DFT (PBEsol) run on rhombohedral W₅Nb₃ (space group R32, #155) finished: elastic modulus C33 = 324.6 GPa, elastic modulus C44 = 118.3 GPa, ν_VRH = 0.366, polycrystalline longitudinal sound velocity = 4.923 km s⁻¹, isotropic aggregate VS = 2.264 km s⁻¹, ΘD (elastic) = 297.8 K
DFT (PBEsol) run on rhombohedral ScAlN₂ (space group R-3m, #166) finished: elastic modulus C33 = 509.6 GPa, elastic modulus C44 = 143.6 GPa, ν_VRH = 0.220, polycrystalline longitudinal sound velocity = 10.24 km s⁻¹, isotropic aggregate VS = 6.136 km s⁻¹, ΘD (elastic) = 946.4 K
DFT (PBEsol) run on TiMoVC2 (space group R3m) finished: elastic modulus C33 = 457.8 GPa, elastic modulus C44 = 111.2 GPa, direction-averaged ωp = 4.197 eV, intraband plasma frequency ωp (E ∥ ab) = 4.182 eV, c-axis Drude plasma frequency = 4.227 eV, direction-averaged ρλ = 13.32 10⁻¹⁶ Ω m²
DFT (PBEsol) run on hexagonal TaNbN₂ (space group P-6m2, #187), (1+1) SL finished: elastic modulus C33 = 833.6 GPa, elastic modulus C44 = 244.8 GPa, ν_VRH = 0.219, polycrystalline longitudinal sound velocity = 7.564 km s⁻¹, isotropic aggregate VS = 4.537 km s⁻¹, ΘD (elastic) = 679.2 K
DFT (r2SCAN) run on hexagonal WMo₃N₄ (space group P-6m2, #187) finished: elastic modulus C33 = 768.0 GPa, elastic modulus C44 = 236.9 GPa, ν_VRH = 0.238, polycrystalline longitudinal sound velocity = 7.938 km s⁻¹, isotropic aggregate VS = 4.654 km s⁻¹, ΘD (elastic) = 712.2 K
DFT (PBEsol) run on hexagonal TiB₂ (space group P6/mmm, #191), lattice fixed to that of MgB₂ finished: elastic modulus C33 = 284.9 GPa, elastic modulus C44 = 169.9 GPa, direction-averaged ωp = 3.478 eV, intraband plasma frequency ωp (E ∥ ab) = 3.492 eV, c-axis Drude plasma frequency = 3.450 eV, direction-averaged ρλ = 24.51 10⁻¹⁶ Ω m²; vs experimental value: unstrained TiB2 (P6/mmm): C44 260 GPa (single crystal, dynamic resonance); unstrained TiB2 (hexagonal, P6/mmm): C33 440 GPa (single crystal, 298 K)
DFT (PBEsol) run on rhombohedral RbBiS₂ (space group R-3m, #166) finished: elastic modulus C33 = 68.89 GPa, elastic modulus C44 = 26.71 GPa, ν_VRH = 0.261, polycrystalline longitudinal sound velocity = 3.710 km s⁻¹, isotropic aggregate VS = 2.110 km s⁻¹, ΘD (elastic) = 229.9 K
DFT (PBEsol) run on rhombohedral AgAl (space group R-3m, #166) finished: elastic modulus C33 = 190.4 GPa, elastic modulus C44 = 41.86 GPa, ν_VRH = 0.329, polycrystalline longitudinal sound velocity = 4.782 km s⁻¹, isotropic aggregate VS = 2.412 km s⁻¹, ΘD (elastic) = 317.6 K
DFT (PBEsol) run on AlB2-type ZrB₂ (space group P6/mmm, #191) finished: elastic modulus C33 = 453.9 GPa, elastic modulus C44 = 266.4 GPa, direction-averaged ωp = 4.465 eV, intraband plasma frequency ωp (E ∥ ab) = 4.539 eV, c-axis Drude plasma frequency = 4.313 eV, direction-averaged ρλ = 22.69 10⁻¹⁶ Ω m²; vs experimental value: C33 436 GPa (single crystal, 300 K, rectangular parallelepiped resonance), C44 247.5 GPa (single crystal, 300 K)
DFT (PBEsol) run on hexagonal BeTaSi (space group P6₃/mmc, #194) finished: elastic modulus C33 = 320.6 GPa, elastic modulus C44 = 137.8 GPa, ν_VRH = 0.232, polycrystalline longitudinal sound velocity = 6.112 km s⁻¹, isotropic aggregate VS = 3.609 km s⁻¹, ΘD (elastic) = 511.6 K
DFT (PBEsol) run on xenotime YPO₄ (space group I4₁/amd, #141) finished: elastic modulus C33 = 364.2 GPa, elastic modulus C44 = 74.14 GPa, ν_VRH = 0.310, polycrystalline longitudinal sound velocity = 7.351 km s⁻¹, isotropic aggregate VS = 3.858 km s⁻¹, ΘD (elastic) = 563.4 K
DFT (PBEsol) run on Zn2SSe (space group P-4m2), +4.5% biaxial strain in the (001) plane finished: elastic modulus C33 = 72.61 GPa, elastic modulus C44 = 42.88 GPa, E_strained − E_unstrained = 19.24 meV atom⁻¹, average in-plane stress (σxx + σyy)/2 (tensile > 0) = 3.337 GPa, ν_VRH = 0.291, polycrystalline longitudinal sound velocity = 4.656 km s⁻¹